At the DFT (PBE) level, wurtzite CdSe in P63mc shows a shear modulus (VRH average) of 14.71 GPa, a Hill Young's modulus EH of 39.79 GPa, an elastic stiffness constant C11 of 65.70 GPa, an elastic stiffness constant C12 of 37.51 GPa and an elastic stiffness constant C13 of 31.16 GPa. In the lab, it shows a shear modulus of 15.3 GPa, a Young's modulus of 50 GPa, a C11 of 74.6 GPa, a C12 of 45.2 GPa and a C13 of 39.3 GPa (at room temperature, on a single crystal).